DFT results

ScCo6InN2 [P4/mmm], -3% biaxial strain in the (001) plane, other dimensions held by DFT-PBEsol → magnetic moment 0.44 μB/atom
W4S3Se5 [Cm], Cm order with 45% unlike pairs by PBE+D3(BJ) → cell volume per atom 19.0 Å^3/atom
K2ZnZrO4 [F-43m] by DFT-PBE → volumetric mass density 2.778 g/cm³, mean NN distance 2.375 Å, unit-cell parameter a 8.940 Å, ⟨dNN⟩ (Zn site, 4-fold coordination) 1.929 Å
lanthanum chloride (LaCl3) [Fm-3m] by DFT-PBEsol → cell volume per atom 21.4 Å^3/atom
cubic aluminum nitride [F-43m] by GW (G0W0 from PBE) → calculated minimum direct band gap 5.744 eV [observed: AlN (F-43m): smallest direct gap 5.93 eV (film, spectroscopic ellipsometry)]
InGaSeTe [Fmmm], +2.25% biaxial strain in the (001) plane by RPBE → cell volume per atom 32.5 Å^3/atom
ordered In0.75Al0.25P [Cm], -1.6% uniaxial strain along [001] by DFT-PBE → E_strained − E_unstrained 1.981 meV/atom, axial stress under uniaxial loading (tensile positive) -1.477 GPa
W5Ge3 [P63/mcm] by PET-OMat-S (machine-learned potential) → cell volume per atom 15.6 Å^3/atom
ThPt2Si2 [I4/mmm], -3.6% biaxial strain in the (100) plane, other dimensions held by DFT (r2SCAN) → mean NN distance 2.502 Å, shortest Th–X distance (X in the first shell) 3.126 Å, maximum first-shell Th–neighbour separation r_max 3.221 Å
L12 hafnium trialuminide [Pm-3m] by DFT (r2SCAN) (remark: doubtful) → avg. Fermi velocity vF 8.005 10⁵ m/s
MnPdAgIn [F-43m] by DFT-PBE → D(EF) 0.477 states/eV per atom, avg. Fermi velocity vF 6.888 10⁵ m/s, spin polarization ratio near the Fermi energy -27.58 %, largest atomic spin magnetic moment 3.822 μB
CoPtNi2Si4 [Pm] by DFT-PBEsol → cell volume per atom 12.5 Å^3/atom